DFT results

Within MACE-MPA-0 (machine-learned potential), HfRh2Pt (space group P4/mmm) is found to have a Hill-averaged shear modulus G_H of 112.0 GPa, a Young's modulus E in the Hill approximation of 287.8 GPa, a C11 of 331.9 GPa, a C12 of 156.3 GPa, a C13 of 176.9 GPa and a C33 of 320.4 GPa.
Within rVV10, TaMoS3Te (space group P3m1) (-1% biaxial strain in the (0001) plane) is found to have a calculated E_g of 0.00 eV.
Within DFT-HSE06, PtRuAl2 (space group Fm-3m) is found to have an average DOS within approximately ±0.2 eV of the Fermi level of 0.192 states/eV per atom and an average electron speed at the Fermi level of 5.842 10⁵ m/s.
Te2As2S (space group R-3m) was studied in PET-OMat-S+D3(BJ) (machine-learned potential), where its min. optical phonon freq. at Γ (imag. as negative) equals 50.54 1/cm.
TaNbMo8 (space group Cmmm) (+1% biaxial strain in the (001) plane) was studied in r2SCAN+SOC, where its strain energy equals 3.505 meV per atom and its mean in-plane normal stress in the tension-positive convention equals 3.602 GPa.
vanadium disulfide (VS2) (space group R-3m) (on the lattice of TaS2) was studied in DFT-HSE06 (remark: doubtful), where its calculated E_g equals 0.28 eV.
Within vdW-DF-cx, tungsten oxytribromide (WOBr3) (space group C2/m) (+2% uniaxial strain along [100]) is found to have an average DOS within approximately ±0.2 eV of the Fermi level of 0.986 states/eV per atom, a strain energy of 0.679 meV per atom and a σ_uniaxial (tensile > 0) of 0.395 GPa.
germanium dioxide (GeO2) (space group P21/c) (on the lattice of TiO2) was studied in LDA+U, where its calculated E_g equals 1.08 eV. In experiments on unstrained GeO2 (rutile, P42/mnm), the band gap is 4.68 eV (10 K, optical absorption).
Within PBE0, Sn2Ge2STe3 (space group R3m) (+3% biaxial strain in the (0001) plane, other dimensions held) is found to have a calculated direct band gap of 1.505 eV.
Within WC, iron monoboride (FeB) (space group P-6m2) (+2.25% biaxial strain in the (11-20) plane, other dimensions held) is found to have an average DOS within approximately ±0.2 eV of the Fermi level of 0.478 states/eV per atom and an average electron speed at the Fermi level of 3.393 10⁵ m/s.
KAlS2 (space group P-4m2) was studied in PET-OMAD-S (machine-learned potential) (remark: doubtful: the cell is unstable against strain in DFT), where its C11 equals 79.30 GPa, its C12 equals 8.57 GPa, its C13 equals 27.26 GPa, its C33 equals 89.02 GPa and its C44 equals -35.23 GPa.
TiIrP (space group F-43m) was studied in PET-OMAD-S (machine-learned potential), where its bulk modulus K equals 185 GPa.
Zn3Si (space group Cmmm) (on the lattice of Cu3Si) was studied in WC (remark: doubtful), where its average electron speed at the Fermi level equals 13.31 10⁵ m/s.
Within rVV10, Mo2TiSe6 (space group C2/m) (on the lattice of Zr2TiSe6) is found to have a mean distance to the closest neighbouring atom of 2.599 Å and an average nearest-neighbor distance at the 6-coordinate Mo site of 2.676 Å.
CaLaCdCu (space group F-43m) was studied in DFT-PBEsol, where its bulk modulus K equals 49 GPa.
Ge6Se2Te3S (space group C2) (on the lattice of Sn6Se2Te3S) was studied in sX-LDA, where its calculated E_g equals 0.76 eV.
Within DFT-r2SCAN, Au2Al2SSe3 (space group C2) is found to have a hole eff. mass (directional harmonic avg.) of 1.068 m₀.
Within DFT-PBEsol, NbW3 (space group Fm-3m) (remark: without LO-TO splitting) is found to have a highest optical phonon frequency at Γ of 247 1/cm.
indium bismuthide (InBi) (space group P4/nmm) (+0.75% shear strain between [100] and [001]) was studied in DFT-PBEsol (remark: without LO-TO splitting), where its highest optical phonon frequency at Γ equals 117 1/cm.
BaBi2O4 (space group Cmcm) was studied in DFT-HSE06, where its ΔE_f equals -1.48 eV atom⁻¹.
Within MACE-MPA-0 (machine-learned potential), Sn5Ge2Si3 (space group Imm2) is found to have a mean atomic volume of 27.9 Å³ per atom.
Hf2Mn3Ga (space group R-3m) (+1% biaxial strain in the (0001) plane) was studied in DFT (LDA), where its average DOS within approximately ±0.2 eV of the Fermi level equals 1.049 states/eV per atom, its strain energy equals 3.049 meV per atom and its mean in-plane normal stress in the tension-positive convention equals 3.748 GPa.
Within DFT-PBEsol, Al3P2Bi (space group P-4m2) (remark: doubtful: the gap is so narrow that the bands may be crossed or inverted) is found to have a calculated direct band gap of 0.154 eV.
CaIr2B2 (space group Fddd) was studied in DFT-HSE06, where its calculated E_g equals 0.00 eV.